Computed values

According to PBEsol, the (10-10) face of rhombohedral hafnium titanium carbide HfTiC2 (R-3m, rhombohedral) (d_slab = 3.6 Å) has an average nearest-neighbor distance ⟨d_NN⟩ of 2.087 Å, a slab thickness d between the centres of the outermost atoms of 2.333 Å and a min. internuclear distance of 2.032 Å.
At the HSE06@PBE level, the (110) face of chalcopyrite BeSiAs2 (d_slab = 11.3 Å) shows a calculated minimum direct band gap of 1.738 eV.
At the r²SCAN+rVV10 level, the (110) face of cubic yttrium platinum antimonide YPtSb (F-43m, cubic) (d_slab = 11.5 Å) shows a calculated electronic band gap of 0.00 eV. When bulk YPtSb (F-43m) is measured, the band gap is 0.16 eV (high-temperature resistivity).
At the PBE level, calcium incorporated on the lithium sublattice (Ca_Li) in orthorhombic lithium carbide LiC (Immm, orthorhombic) (1 out of 16) (remark: doubtful: it includes the strain energy of another functional's geometry) shows a substitution energy E_sub of 0.99 eV.
According to PBE, MgZnO2 (P3m1) has a cell volume per atom of 12.2 Å³/atom.
According to LDA, orthorhombic SnGeSi4 (Imm2, orthorhombic) (remark: doubtful: the gap is so narrow that the bands may be inverted) has an electron effective mass of 0.23 mₑ.
At the PBEsol+D3(BJ) level, a neutral gallium-on-indium antisite (Ga_In) in rhombohedral indium gallium sulfide InGaS2 (R3m, rhombohedral) (28 atoms per supercell, pure elements as reference) (remark: doubtful: it includes the strain energy of another functional's geometry) shows an E_form of -0.29 eV.
At the PBE level, a neutral hydrogen self-interstitial (H_i) in tetragonal InHF2 (P4/mmm, tetragonal) (32-atom simulation cell) shows a net magnetic moment of the simulation cell (spin only) of 1 Bohr magnetons.